Simulation summary

| compound | space group | system | experimental value | method | V/N [Å3/atom] |
|---|---|---|---|---|---|
| orthorhombic tridymite (SiO2) | C2221 | -2% uniaxial strain along [001] | unstrained SiO2 (C2221): volume 15.08 Å³/atom (diffraction) | DFT-LDA | 14 |